Simulation summary

compound	space group	functional	volume [Å³/atom]	observed
HfGeO4	I41/a	PBE+D3	10.5	volume = 10.34 Å³/atom (diffraction)